Relaxed structures from a DFT study of interstitial Cu in PbZrO3 (Pbam)

They can include metastable forms and reference structures, such as a clean host or a free molecule. Learned potentials proposed many of the starting structures, and made any amorphous part.

A periodic cell (CuO48Pb16Zr16, atomic moments summing to 0.7 μB), relaxed in r2SCAN with forces of up to 0.18 eV/Å left:
81
Lattice="-5.9157 0 8.2202 5.9157 0 8.2202 0 11.8259 0" pbc="T T T"
O 0.19 2.814 1.778
O -0.195 8.995 1.956
Zr -1.509 1.461 2.139
Zr 1.407 4.434 2.076
Zr -1.448 7.366 2.063
O -0.065 5.853 2.218
O 0.038 0.013 2.453
Pb 1.239 1.449 4.098
O -1.082 2.007 4.134
O 1.604 4.047 4.139
Pb -1.78 4.46 4.079
O -1.666 7.7 4.145
O 1.421 10.007 4.14
Pb 1.804 7.357 4.197
Pb -0.971 10.107 4.153
O 0.085 0.049 5.823
O -2.959 5.911 5.848
O 2.982 5.857 5.795
Zr -1.524 1.461 6.116
O 0.031 5.941 6.065
Zr 4.354 1.464 6.216
Zr 1.411 4.417 6.193
Zr -1.433 7.347 6.228
Zr -4.442 10.328 6.25
Zr 1.544 10.359 6.221
O 3.064 11.695 6.167
O -0.246 9.042 6.318
O -2.822 11.645 6.293
O -2.827 3.036 6.41
O -3.206 8.675 6.44
O 2.705 8.662 6.432
O 0.113 2.873 6.522
O 3.061 3.024 6.503
O -1.18 1.117 8.218
Pb -4.709 1.524 8.239
Pb 1.186 1.531 8.248
Pb -1.735 4.329 8.226
O -4.149 4.785 8.246
O 4.138 7.039 8.236
Pb -1.338 10.408 8.158
O 1.117 10.654 8.224
O 4.735 1.125 8.277
Pb 4.163 4.352 8.263
O 1.779 4.79 8.251
O -1.796 7.028 8.257
Pb -4.177 7.419 8.256
Pb 1.73 7.421 8.267
Pb 4.601 10.384 8.333
O -4.809 10.63 8.267
O -2.781 3.088 10.031
O -3.143 8.725 10.024
O 2.785 8.746 10.018
O 0.162 2.838 10.063
O 3.163 3.109 10.131
O -0.142 8.941 10.122
Zr 1.447 10.308 10.242
Zr -1.548 1.441 10.291
Zr 1.401 4.488 10.286
Zr -1.444 7.399 10.316
Zr -4.373 10.346 10.284
O 3.022 11.737 10.255
O -2.958 11.796 10.3
O -0.072 5.87 10.459
O 2.904 5.957 10.641
O -0.021 11.815 10.635
O -2.99 5.899 10.706
Pb -1.836 4.445 12.302
Cu 2.805 11.673 12.305
O -1.629 1.69 12.365
Pb 1.038 1.76 12.38
O 1.642 4.159 12.357
Pb 1.805 7.398 12.409
O -1.7 7.749 12.359
O 1.46 10.092 12.361
Pb -1.178 10.453 12.435
O 0.027 0.031 14.079
O 0.03 5.968 14.258
Zr 1.419 4.482 14.43
Zr -1.437 7.385 14.407
O -0.242 9.042 14.548
O 0.122 2.87 14.635

A periodic cell (CuO48Pb16Zr16, charge -1), relaxed in r2SCAN with forces of up to 0.22 eV/Å left:
81
Lattice="-5.9157 0 8.2202 5.9157 0 8.2202 0 11.8259 0" pbc="T T T"
O -0.092 8.912 1.706
O 0.258 2.787 1.948
Zr 1.442 4.466 2.012
Zr -1.41 7.392 2.032
O -0.009 5.893 2.186
Zr 1.524 10.361 2.172
O -0.104 11.737 2.386
Pb 0.986 1.714 4.133
O -1.489 1.776 4.089
O 1.716 4.141 4.092
Pb -1.787 4.455 4.075
Pb 1.784 7.342 4.13
O -1.619 7.791 4.098
O 0.984 9.694 4.095
Pb -1.241 10.347 4.149
O -2.92 5.924 5.76
O 3.025 5.863 5.847
O -0.029 11.801 5.79
O 0.061 5.958 6.011
Zr 1.59 10.431 5.996
O -2.994 0.067 6.193
Zr 4.415 1.421 6.182
Zr -1.522 1.483 6.17
O 0.182 2.851 6.2
Zr 1.454 4.452 6.186
Zr -1.388 7.396 6.162
Zr -4.356 10.38 6.18
O 2.799 8.768 6.329
O -2.756 3.113 6.426
O 3.134 3.06 6.425
O -3.107 8.755 6.429
O -0.145 8.991 6.449
O 2.875 0.142 6.67
O -1.096 1.244 8.172
Pb 1.454 1.312 8.177
O 4.872 1.267 8.23
Pb 4.179 4.35 8.155
Pb -1.753 4.417 8.193
O -4.144 4.766 8.188
O 1.774 4.769 8.223
O 4.157 7.034 8.204
O -1.745 7.057 8.214
Pb 1.754 7.563 8.162
Pb -1.15 10.293 8.195
Pb 4.736 10.302 8.241
O 1.156 10.66 8.177
Pb -4.547 1.381 8.287
Pb -4.16 7.517 8.262
O -4.716 10.698 8.25
O 2.874 8.826 9.933
O -2.711 3.151 10.005
O 3.216 3.152 10
O -0.086 8.928 10.014
O -3.081 0.193 10.073
O -3.088 8.784 10.076
O 2.841 0.146 10.172
Zr -1.439 1.51 10.166
Zr 4.407 1.467 10.241
O 0.204 2.839 10.288
Zr 1.46 4.455 10.263
Zr -1.397 7.352 10.266
Zr 1.536 10.363 10.263
O 0 5.878 10.438
O -2.94 5.912 10.565
O -0.03 11.797 10.586
O 2.945 5.965 10.682
Cu -2.856 0.082 12.13
Pb 1.173 1.477 12.281
O -1.556 1.675 12.303
O 1.763 4.06 12.316
Pb -1.791 4.392 12.265
O -1.64 7.658 12.329
O 1.7 10.148 12.32
Pb 1.849 7.357 12.383
Pb -1.064 10.085 12.396
O -0.026 11.776 14.039
O 0.075 5.935 14.193
O 0.144 2.846 14.391
Zr 1.44 4.404 14.354
Zr -1.391 7.322 14.391
O -0.134 8.965 14.61

A periodic cell (CuO48Pb16Zr16, charge -2, atomic moments summing to 0.6 μB), relaxed in r2SCAN with forces of up to 0.12 eV/Å left:
81
Lattice="-5.9157 0 8.2202 5.9157 0 8.2202 0 11.8259 0" pbc="T T T"
O -0.008 3.005 1.656
O -0.136 9.001 1.9
Zr 1.446 4.498 2.043
Zr -1.394 7.405 2.032
Zr -1.467 1.515 2.082
O 0.054 5.982 2.158
O -0.018 0.009 2.348
Pb 1.606 1.547 3.641
Pb -1.15 10.387 4.019
O -1.55 1.8 4.086
O 1.675 4.133 4.084
O -1.625 7.781 4.101
O 1.332 10.113 4.104
Pb -1.798 4.478 4.2
Pb 1.776 7.51 4.253
O -2.964 5.954 5.79
O 2.939 5.982 5.758
O 0.03 5.986 5.94
O -3.136 0.185 6.003
O -0.315 11.602 5.961
Zr 4.196 1.39 6.141
Zr -1.413 7.439 6.147
Zr 1.567 10.56 6.135
O 3.516 11.221 6.106
Zr -1.515 1.495 6.16
Cu 1.48 1.552 6.182
Zr 1.429 4.507 6.172
Zr -4.4 10.383 6.155
O 0.05 2.968 6.299
O 2.691 8.682 6.306
O -2.831 3.122 6.398
O 3.255 3.316 6.352
O -3.048 8.867 6.448
O -0.07 8.939 6.427
Pb -4.726 1.567 8.114
Pb 1.672 7.562 8.143
Pb -1.184 10.345 8.063
O 4.688 1.12 8.169
O -1.291 1.203 8.207
Pb -1.756 4.339 8.233
O -4.203 4.832 8.174
O 1.713 4.833 8.21
O -1.752 7.087 8.198
O 4.168 7.158 8.202
Pb -4.121 7.438 8.227
Pb 4.607 10.402 8.187
O 1.27 10.646 8.217
O -4.756 10.728 8.198
Pb 4.186 4.404 8.268
Pb 1.48 1.357 8.724
O 3.018 3.02 9.906
O -2.872 3.054 9.86
O -3.132 8.75 9.995
O -0.143 9.005 9.985
O 2.754 8.711 10.085
Zr -1.476 1.5 10.232
O -0.043 3.07 10.166
Zr -4.381 10.348 10.219
Zr 1.401 4.495 10.273
Zr -1.424 7.401 10.272
Zr 1.497 10.324 10.307
O 2.989 11.813 10.273
O -2.932 11.79 10.409
O -2.899 5.891 10.526
O 0.127 6.076 10.468
O 0.003 0.042 10.665
O 3.036 5.884 10.655
Pb 1.809 7.378 12.217
O -1.713 1.779 12.31
O 1.689 4.14 12.32
O -1.645 7.77 12.307
O 1.429 10.019 12.332
Pb -1.222 10.411 12.362
Pb -1.772 4.439 12.46
Pb 1.312 1.468 12.551
O 0.034 0.081 13.917
O -0.057 5.919 14.188
Zr 1.39 4.484 14.367
Zr -1.433 7.444 14.38
O 0.145 2.823 14.479
O -0.168 9.049 14.555

A periodic cell (CuO48Pb16Zr16, charge -3), relaxed in r2SCAN:
81
Lattice="-5.9157 0 8.2202 5.9157 0 8.2202 0 11.8259 0" pbc="T T T"
O -0.048 5.777 1.628
O 0.215 2.801 1.805
O -0.149 8.973 1.898
Zr -1.34 7.297 2.275
O 0.063 0.024 2.459
Pb 1.135 1.526 4.129
O -1.255 1.823 4.145
Pb -2.047 4.316 4.126
Pb 1.892 7.551 4.14
O -1.923 8.048 4.144
Pb -1.18 10.416 4.131
O 1.444 4.258 4.152
Cu 0.037 5.742 4.213
O 1.319 9.985 4.15
O 0.065 0.026 5.842
O -3.022 5.963 5.881
Zr -1.379 7.335 6.036
O -2.913 11.786 6.026
O 3.022 11.784 5.99
O 2.961 5.922 6.057
Zr -1.51 1.465 6.233
Zr 4.4 1.456 6.221
Zr -4.35 10.333 6.236
Zr 1.556 10.376 6.207
O 3.103 2.998 6.263
Zr 1.509 4.418 6.288
O -2.835 2.982 6.401
O -0.152 8.977 6.408
O 0.188 2.803 6.51
O -0.05 5.776 6.508
O -3.103 8.763 6.451
O 2.877 8.83 6.535
O 4.738 1.086 8.242
Pb -4.673 1.575 8.249
Pb -1.502 4.613 8.225
O -4.049 4.666 8.203
Pb 4.444 4.691 8.209
O -1.767 7.096 8.195
Pb -4.146 7.289 8.189
Pb -1.218 10.153 8.214
O -1.195 1.082 8.273
Pb 1.255 1.597 8.268
O 1.799 4.597 8.316
O 4.162 7.13 8.308
Pb 1.825 7.358 8.319
Pb 4.67 10.109 8.306
O -4.691 10.688 8.261
O 1.205 10.699 8.254
O 0.201 2.755 10.025
O 2.824 8.771 10.044
O -0.129 8.969 10.008
O 3.069 2.965 10.131
O -0.091 5.798 10.104
O -3.033 8.813 10.078
O -2.776 3.062 10.241
Zr -1.525 1.462 10.29
Zr 4.407 1.473 10.27
Zr -4.429 4.456 10.251
Zr -1.414 7.353 10.315
Zr 1.567 10.338 10.282
Zr -4.355 10.361 10.299
Zr 1.464 4.405 10.383
O -3.006 5.986 10.527
O -2.92 11.812 10.524
O 3.011 11.781 10.484
O 2.899 5.96 10.608
O 0.022 11.807 10.762
Pb -1.65 4.324 12.341
O -0.954 7.478 12.349
Pb 1.151 1.445 12.357
O -1.229 1.876 12.366
O 0.714 4.297 12.368
Pb 1.666 7.49 12.36
O 1.328 9.939 12.362
Pb -1.111 10.369 12.37
O 0.036 11.813 13.962
Zr 1.473 4.407 14.335
Zr -1.443 7.378 14.362
O -0.049 5.855 14.642
O 0.196 2.783 14.728
O -0.152 8.992 14.692

A periodic cell (CuO48Pb16Zr16, charge -4, atomic moments summing to 0.6 μB), relaxed in r2SCAN with forces of up to 0.13 eV/Å left:
81
Lattice="-5.9157 0 8.2202 5.9157 0 8.2202 0 11.8259 0" pbc="T T T"
O 0.129 2.848 1.763
Zr 1.421 10.316 2.007
Zr 1.429 4.423 2.091
Zr -1.42 7.348 2.067
O -0.083 8.867 2.056
O -0.061 5.809 2.258
O 0.024 0.02 2.494
Pb -1.815 4.449 3.986
Pb 1.255 1.387 4.137
O -1.355 1.89 4.147
O 1.637 4.046 4.121
O -1.673 7.63 4.142
O 1.689 10.065 4.135
Pb 1.721 7.398 4.289
Pb -1.231 10.303 4.398
O 3.009 5.833 5.758
O -0.017 11.768 5.761
O -2.923 5.844 5.93
O -2.793 11.717 5.943
O 0.108 5.944 6.016
O 2.443 0.57 6.185
Zr 4.342 1.358 6.158
Zr -1.51 1.473 6.169
Zr 1.476 4.399 6.186
Zr -1.395 7.322 6.18
Zr 4.458 7.454 6.222
Zr -4.335 10.36 6.175
Zr 1.777 10.393 6.191
O -0.159 9.018 6.269
O 0.164 2.821 6.413
O 2.515 8.398 6.358
O -3.035 8.71 6.369
O -2.894 2.959 6.518
O 3.171 3.13 6.472
Pb 1.294 1.485 8.143
Pb -4.185 7.51 8.147
O -1.191 1.117 8.228
Pb -4.752 1.542 8.174
Pb 4.253 4.283 8.231
Pb -1.84 4.386 8.231
O -4.187 4.785 8.24
O -1.708 7.052 8.226
O 4.215 7.065 8.24
Pb -1.183 10.31 8.177
O -4.325 10.519 8.225
O 1.121 10.738 8.194
O 4.539 1.212 8.278
O 1.7 4.699 8.254
Pb 1.617 7.397 8.377
Pb 4.199 10.537 8.657
O -2.837 3.028 9.933
O 0.032 8.835 9.883
O -3.234 8.579 9.969
O 3.201 3.176 10.143
O 2.757 8.614 10.095
O 0.137 2.833 10.237
Zr -1.552 1.456 10.28
Zr 1.393 4.456 10.294
Zr -1.463 7.427 10.291
Zr 1.607 10.419 10.282
Zr 4.353 1.425 10.354
O -3.056 0.086 10.473
O -0.02 5.913 10.459
O -2.882 5.801 10.614
O 2.933 5.89 10.645
O -0.059 11.782 10.617
O 2.596 0.44 10.714
Pb -1.663 10.24 11.872
Pb 1.161 1.493 12.236
O 1.651 10.012 12.306
O -1.479 1.749 12.368
O 1.65 4.085 12.374
Pb -1.74 4.536 12.381
Pb 1.789 7.542 12.351
O -1.687 7.661 12.352
O -0.077 5.869 14.219
O 0.199 0.117 14.307
Zr 1.38 4.465 14.396
O 0.09 8.808 14.411
Cu -1.253 10.391 14.4
O 0.064 2.903 14.755

A periodic cell (CuO48Pb16Zr16, charge +1), relaxed in r2SCAN with forces of up to 0.25 eV/Å left:
81
Lattice="-5.9157 0 8.2202 5.9157 0 8.2202 0 11.8259 0" pbc="T T T"
O -0.176 8.994 1.743
O 0.185 2.829 1.862
Zr 1.424 4.493 2.032
Zr -1.435 7.4 2.064
Zr 1.464 10.328 2.05
O -0.01 5.929 2.194
O -0.044 11.817 2.408
O -1.418 1.835 4.109
Pb 0.945 1.765 4.105
O 1.61 4.136 4.107
Pb -1.817 4.486 4.097
Pb 1.797 7.377 4.117
O -1.624 7.772 4.109
O 1.256 9.941 4.109
Pb -1.212 10.461 4.111
O -2.952 5.915 5.772
O 2.965 5.913 5.809
O -0.04 11.82 5.81
O -2.958 0.005 6.004
O 2.958 0.002 6.006
O 0.006 5.943 6.023
Zr -1.562 1.475 6.191
Zr 1.426 4.49 6.183
Zr -1.432 7.399 6.156
Zr 1.463 10.328 6.168
Zr -4.358 10.366 6.192
O 0.178 2.834 6.356
O -2.797 3.087 6.44
O 3.136 3.088 6.388
O -3.137 8.74 6.429
O 2.762 8.738 6.376
O -0.183 9.001 6.471
O -1.191 1.141 8.221
O 4.724 1.141 8.216
Pb 1.228 1.538 8.176
Pb -1.747 4.393 8.224
Pb 4.171 4.391 8.206
O -4.134 4.797 8.217
O 1.781 4.795 8.219
O -1.785 7.05 8.218
O 4.13 7.049 8.219
Pb -4.175 7.448 8.232
Pb 1.742 7.448 8.213
Pb 4.685 10.301 8.184
O -4.728 10.697 8.222
O 1.187 10.697 8.215
Pb -4.688 1.54 8.253
Pb -1.23 10.302 8.26
O 0.176 2.844 9.964
O 3.131 3.099 10.004
O 2.792 8.754 9.999
O -2.768 3.101 10.056
O -3.143 8.75 10.056
O -0.183 9.011 10.083
Zr 4.355 1.475 10.245
Zr 1.558 10.366 10.245
Zr -1.467 1.513 10.267
Zr 1.429 4.443 10.281
Zr -1.429 7.351 10.253
O -2.961 0.008 10.433
O 2.953 0.012 10.434
O -0.006 5.902 10.415
O 0.038 0.024 10.624
O -2.962 5.924 10.629
O 2.952 5.925 10.665
Cu -2.955 0.004 12.33
Pb 1.206 1.373 12.326
O -1.272 1.893 12.329
O 1.623 4.068 12.328
Pb -1.801 4.466 12.318
Pb 1.815 7.357 12.339
O -1.611 7.705 12.329
O 1.413 10.011 12.328
Pb -0.946 10.071 12.332
O 0.042 0.026 14.033
O 0.013 5.917 14.241
Zr -1.468 1.512 14.389
Zr 1.431 4.441 14.373
Zr -1.426 7.348 14.405
O -0.189 9.015 14.573
O 0.168 2.851 14.696

A periodic cell (CuO48Pb16Zr16, charge -1), relaxed in r2SCAN with forces of up to 0.18 eV/Å left:
81
Lattice="-5.9157 0 8.2202 5.9157 0 8.2202 0 11.8259 0" pbc="T T T"
O 0.088 2.945 1.801
O -0.226 9.044 1.882
Zr 1.413 4.487 2.035
Zr -1.436 7.413 2.023
Zr 1.506 10.397 2.098
O 0.117 6.057 2.183
O 0.06 0.068 2.418
Pb 1.739 7.493 4.035
O -1.645 1.772 4.08
O 1.713 4.19 4.09
Pb -1.819 4.518 4.137
O -1.665 7.769 4.092
O 1.121 9.793 4.091
Pb -1.189 10.293 4.124
Pb 1.024 1.628 4.169
O 0.033 0.066 5.772
O -2.911 5.878 5.772
O 3.079 5.797 5.878
O 0.03 5.985 5.99
Zr 1.599 10.493 6.055
O -2.949 11.823 6.128
Zr 4.318 1.381 6.171
Zr -1.563 1.5 6.153
Zr 1.41 4.494 6.16
Zr -1.419 7.424 6.155
Zr -4.381 10.382 6.215
O 0.131 2.891 6.296
O -3.197 8.692 6.323
O 2.764 8.771 6.293
O -0.23 9.069 6.316
O 3.045 2.974 6.474
O -2.84 3.071 6.469
O 2.955 0.001 6.911
O -1.15 1.131 8.157
O 4.875 1.157 8.231
Pb 1.357 1.495 8.165
Pb -4.67 1.567 8.249
Pb 4.123 4.367 8.159
O -4.192 4.835 8.19
O 1.757 4.848 8.194
O 4.137 7.111 8.203
O -1.784 7.175 8.201
Pb -4.202 7.486 8.249
Pb 1.717 7.574 8.163
Pb -1.217 10.344 8.18
O 1.092 10.532 8.181
O -4.698 10.59 8.247
Pb -1.79 4.426 8.256
Pb 4.573 10.467 8.289
O -2.868 3.019 9.918
O 3.018 2.984 9.862
O 0.04 3.035 10.002
O 2.727 8.705 10.015
O -0.225 9.057 10.114
O 3.095 11.715 10.131
Zr -1.426 1.542 10.156
Zr 1.44 4.492 10.249
O -3.225 8.666 10.16
Zr 1.521 10.406 10.236
O -2.857 11.804 10.205
Zr 4.381 1.497 10.259
Zr -1.41 7.386 10.251
O 0.108 6.037 10.394
O 0.162 0.157 10.529
O -2.811 5.794 10.496
O 3.077 5.827 10.624
Cu -2.748 0.191 12.188
O -1.369 1.771 12.28
O 1.673 4.066 12.304
Pb -1.813 4.505 12.306
O -1.659 7.659 12.315
O 1.503 10.094 12.307
Pb 1.142 1.457 12.41
Pb 1.812 7.486 12.382
Pb -1.021 10.06 12.418
O 0.005 11.814 14.045
O 0.05 5.964 14.207
Zr 1.402 4.449 14.359
Zr -1.436 7.363 14.398
O -0.173 8.993 14.433
O 0.127 2.836 14.53

A periodic cell (CuO96Pb32Zr32, charge +1), relaxed in r2SCAN:
161
Lattice="0 11.8259 -8.2202 0 -11.8259 -8.2202 -11.8314 0 -8.2202" pbc="T T T"
O -8.837 -0.006 -22.453
O -11.766 0.037 -22.259
O -10.426 -1.819 -20.55
Pb -10.634 1.381 -20.55
O -10.206 4.071 -20.551
O -5.906 0.001 -18.878
O -11.766 0.037 -18.842
O -11.827 5.921 -18.656
O -8.838 -0.006 -18.648
Zr -10.407 -7.387 -18.491
Zr -10.261 -1.453 -18.468
Zr -7.431 1.482 -18.502
Zr -10.405 4.452 -18.506
O -8.683 3.095 -18.254
O -11.64 -9.014 -18.235
O -9.053 -3.098 -18.232
O -6.104 -2.815 -18.236
O -11.658 2.843 -18.198
O -5.71 2.81 -18.246
Pb -10.592 -10.31 -16.465
O -1.182 1.099 -16.451
Pb -7.658 -7.435 -16.434
O -10.039 -7.032 -16.436
O -7.701 -4.795 -16.439
Pb -10.081 -4.397 -16.434
Pb -7.135 -1.527 -16.45
O -10.659 -1.164 -16.439
O -4.721 -1.122 -16.434
O -7.087 1.16 -16.442
Pb -10.592 1.516 -16.417
Pb -4.688 1.53 -16.421
Pb -7.658 4.391 -16.448
O -10.039 4.793 -16.444
O -7.701 7.031 -16.441
Pb -10.082 7.429 -16.445
O -11.655 -8.984 -14.683
O -6.091 -2.842 -14.691
O -8.695 3.089 -14.658
O -8.68 -8.729 -14.626
O -9.06 -3.101 -14.621
O -3.16 -3.093 -14.605
O -0.195 -2.811 -14.553
O -11.637 2.81 -14.646
O -5.719 2.811 -14.557
O -2.752 3.09 -14.636
O -9.05 8.73 -14.649
Zr -7.43 -10.344 -14.379
Zr -10.404 -7.374 -14.375
Zr -4.489 -7.386 -14.382
Zr -7.335 -4.454 -14.381
Zr -10.315 -1.488 -14.379
Zr -4.432 -1.489 -14.38
Zr -7.486 1.447 -14.413
Zr -1.459 1.508 -14.423
Zr -10.406 4.439 -14.39
Zr -4.479 4.47 -14.403
Zr -7.334 7.383 -14.389
Zr -10.261 10.373 -14.412
O -8.92 0.014 -14.259
O -11.828 -5.906 -14.224
O -5.906 -5.915 -14.225
O -2.95 -0.002 -14.24
O -5.904 5.922 -14.247
O -8.868 -5.916 -14.004
O -2.945 -5.926 -14.02
O -5.971 -0.032 -14.03
O -8.868 5.909 -13.994
O -2.95 5.908 -14.002
Pb -4.733 -10.376 -12.33
O -7.227 -9.976 -12.33
O -4.272 -7.754 -12.33
Pb -7.712 -7.385 -12.331
Pb -1.79 -7.383 -12.331
Pb -4.134 -4.458 -12.329
Pb -10.031 -4.449 -12.33
O -7.525 -4.073 -12.33
O -1.615 -4.12 -12.33
O -10.513 -1.855 -12.33
O -4.7 -1.918 -12.33
Pb -0.964 -1.755 -12.329
Pb -7.108 -1.429 -12.33
Cu -2.859 0.13 -12.331
Pb -10.665 1.456 -12.33
Pb -4.971 1.736 -12.331
O -7.331 1.821 -12.33
O -1.325 1.818 -12.33
O -10.198 4.074 -12.33
O -4.283 4.107 -12.33
Pb -7.734 4.463 -12.331
Pb -1.799 4.463 -12.331
Pb -10.007 7.36 -12.329
Pb -4.121 7.396 -12.33
O -7.541 7.749 -12.33
O -4.586 9.982 -12.33
Pb -7.071 10.367 -12.33
O -8.868 -5.917 -10.656
O -8.868 5.908 -10.666
O -2.95 5.907 -10.658
O -2.944 -5.927 -10.641
O -5.971 -0.032 -10.631
O -5.905 -5.913 -10.435
O 0 -5.921 -10.408
O -8.921 0.014 -10.401
O -2.951 -0.002 -10.422
O -5.904 5.923 -10.414
Zr -1.534 -10.362 -10.284
Zr -4.489 -7.387 -10.279
Zr -7.336 -4.454 -10.279
Zr -1.433 -4.476 -10.259
Zr -10.316 -1.488 -10.281
Zr -4.433 -1.489 -10.28
Zr -4.479 4.47 -10.258
Zr -7.335 7.383 -10.271
Zr -1.423 7.383 -10.28
Zr -4.378 10.36 -10.277
Zr -7.486 1.447 -10.248
Zr -1.46 1.508 -10.237
O -3.164 -3.096 -10.057
O -0.198 -2.81 -10.108
O -5.721 2.812 -10.102
O -2.762 -8.736 -10.021
O -9.063 -3.103 -10.04
O -6.094 -2.841 -9.97
O -8.698 3.087 -10.001
O -2.756 3.087 -10.024
O -3.158 8.724 -10.035
O -0.207 9.016 -10.027
Pb -1.735 -7.44 -8.232
O -4.139 -7.05 -8.22
O -1.777 -4.759 -8.22
Pb -4.185 -4.37 -8.221
Pb -7.135 -1.527 -8.209
Pb -1.222 -1.538 -8.238
O -10.659 -1.164 -8.221
O -4.72 -1.123 -8.227
O -1.182 1.098 -8.21
O -7.087 1.159 -8.219
Pb -4.688 1.53 -8.241
Pb -1.735 4.386 -8.209
O -4.139 4.776 -8.22
O -1.776 7.066 -8.221
Pb -4.185 7.455 -8.218
Pb -1.223 10.288 -8.2
O -3.155 -3.1 -6.406
O -6.102 -2.817 -6.425
O -0.204 -2.811 -6.413
O -5.707 2.808 -6.415
O -2.76 3.092 -6.419
Zr -1.422 -4.443 -6.16
Zr -4.377 -1.466 -6.164
Zr -1.534 1.464 -6.157
Zr -1.432 7.35 -6.181
O -2.956 -0.001 -6.008
O 0 5.904 -6.032
O -5.905 0.001 -5.782
O -0.005 -0.005 -5.773
O -1.635 -4.072 -4.11
Pb -1.181 -1.457 -4.11
O -1.328 1.849 -4.11
O -0.006 -0.004 -2.447
O -2.957 -0.002 -2.212

A periodic cell (CuO96Pb32Zr32, charge +3), relaxed in r2SCAN:
161
Lattice="0 11.8259 -8.2202 0 -11.8259 -8.2202 -11.8314 0 -8.2202" pbc="T T T"
Zr -10.302 -1.504 -22.547
O -8.918 0.06 -22.529
Pb -10.616 1.405 -20.558
O -10.485 -1.841 -20.535
O -10.405 4.017 -20.548
O -11.808 0.024 -18.895
O -5.888 0.025 -18.871
O -8.852 -0.012 -18.706
Zr -10.287 -1.452 -18.483
Zr -7.452 1.473 -18.478
Zr -10.393 4.446 -18.497
O -11.739 -8.951 -18.276
O -6.137 -2.776 -18.33
O -8.724 3.076 -18.253
O -9.058 -3.073 -18.183
O -5.784 2.842 -18.169
O -11.714 2.865 -18.164
Cu -11.74 -8.934 -16.44
O -10.592 -7.454 -16.441
O -7.637 -4.727 -16.441
Pb -10.013 -4.326 -16.44
Pb -7.15 -1.513 -16.44
O -4.74 -1.192 -16.441
O -10.66 -1.125 -16.44
O -7.137 1.088 -16.44
Pb -10.619 1.576 -16.443
Pb -4.686 1.588 -16.443
Pb -7.633 4.383 -16.443
O -10.078 4.807 -16.441
O -7.681 7.059 -16.44
Pb -10.102 7.441 -16.44
O -9.055 -3.07 -14.699
O -5.776 2.835 -14.706
O -11.71 2.862 -14.717
O -11.733 -8.957 -14.604
O -8.697 -8.748 -14.624
O -3.143 -3.111 -14.615
O -6.132 -2.781 -14.553
O -2.885 3.039 -14.581
O -8.718 3.08 -14.623
O -9.071 8.713 -14.599
Zr -4.436 -7.354 -14.36
Zr -7.321 -4.445 -14.397
Zr -10.287 -1.452 -14.398
Zr -4.372 -1.484 -14.41
Zr -7.451 1.472 -14.404
Zr -10.392 4.445 -14.385
Zr -7.361 7.394 -14.379
Zr -7.346 -10.324 -14.315
Zr -10.292 -7.368 -14.303
Zr -1.572 1.472 -14.319
Zr -4.504 4.431 -14.337
O -5.966 -5.957 -14.23
O -8.855 -0.009 -14.172
O -2.957 -0.009 -14.232
O -8.928 -5.871 -14.088
O -6.014 5.848 -14.139
O -2.938 -5.957 -13.988
O -11.81 0.022 -13.985
O -5.89 0.02 -14.009
O -0.033 -0.023 -14.006
O -8.901 5.904 -13.967
O -2.95 5.862 -14.035
O -4.575 -7.802 -12.351
Pb -7.042 -1.523 -12.399
Pb -4.683 1.438 -12.449
O -7.161 1.902 -12.352
Pb -7.437 4.524 -12.412
Pb -1.517 4.598 -12.432
Pb -4.097 7.442 -12.381
O -7.164 -9.923 -12.309
Pb -7.447 -7.304 -12.255
Pb -10.05 -4.446 -12.321
Pb -4.097 -4.381 -12.278
O -7.582 -4.084 -12.35
O -1.641 -4.101 -12.332
O -10.485 -1.842 -12.345
O -4.581 -1.831 -12.338
Pb -1.194 -1.429 -12.288
Pb -10.616 1.406 -12.326
O -1.306 1.877 -12.324
O -10.417 4.019 -12.333
O -4.576 4.025 -12.31
Pb -10.05 7.377 -12.336
O -7.582 7.743 -12.311
O -4.582 9.997 -12.323
Pb -7.042 10.301 -12.259
Pb -4.681 -10.395 -12.217
Pb -1.504 -7.227 -12.235
O -8.897 -5.925 -10.692
O -2.934 5.864 -10.674
O -2.944 -5.97 -10.616
O -5.864 0.041 -10.616
O -8.927 5.954 -10.577
O -6.01 -5.972 -10.521
O -0.046 -5.949 -10.54
O -2.873 -0.062 -10.468
O -0.019 5.908 -10.485
O -8.916 0.057 -10.351
Zr -10.289 4.457 -10.358
O -5.963 5.873 -10.433
Zr -4.507 -7.395 -10.329
Zr -7.361 -4.432 -10.282
Zr -1.394 -4.418 -10.28
Zr -10.304 -1.503 -10.333
Zr -4.357 -1.444 -10.291
Zr -7.346 1.503 -10.345
Zr -1.518 1.489 -10.277
Zr -4.438 4.472 -10.301
Zr -7.322 7.38 -10.264
Zr -1.433 7.38 -10.269
Zr -4.372 10.341 -10.251
O -2.893 -8.794 -10.073
O -9.076 -3.116 -10.064
O -3.172 -3.141 -10.097
O -6.095 -2.837 -10.065
O -0.181 -2.809 -10.037
O -8.701 3.074 -10.036
O -3.149 8.71 -10.048
O -0.175 8.997 -9.966
O -2.909 2.973 -9.906
O -5.823 2.911 -9.808
O -1.117 -10.359 -8.221
Pb -2.005 -7.189 -8.232
O -4.281 -7.002 -8.22
O -1.785 -4.739 -8.22
Pb -4.221 -4.278 -8.221
Pb -7.063 -1.559 -8.22
Pb -1.223 -1.482 -8.22
O -4.68 -1.255 -8.221
O -10.555 -1.172 -8.22
Pb -9.748 1.071 -8.22
O -7.352 1.133 -8.22
O -1.194 1.064 -8.22
Pb -4.533 1.626 -8.221
Pb -7.339 4.228 -8.217
Pb -1.721 4.378 -8.222
O -4.18 4.871 -8.221
O -1.796 7.037 -8.22
Pb -4.181 7.412 -8.218
Pb -1.117 10.309 -8.217
O -5.822 2.91 -6.633
O -2.907 2.976 -6.536
O -0.171 8.994 -6.475
O -6.092 -2.84 -6.375
O -0.178 -2.811 -6.402
O -3.169 -3.137 -6.344
Zr -1.394 -4.419 -6.161
Zr -4.357 -1.445 -6.15
Zr -1.517 1.489 -6.164
Zr -1.434 7.38 -6.172
O -2.877 -0.058 -5.972
O -0.025 5.902 -5.954
O -0.05 -5.953 -5.899
O -5.864 0.042 -5.824
Pb -1.194 -1.431 -4.151
O -1.641 -4.099 -4.107
O -1.307 1.882 -4.117
O -0.032 -0.019 -2.437
O -2.955 -0.012 -2.214
Zr -1.573 1.471 -2.123
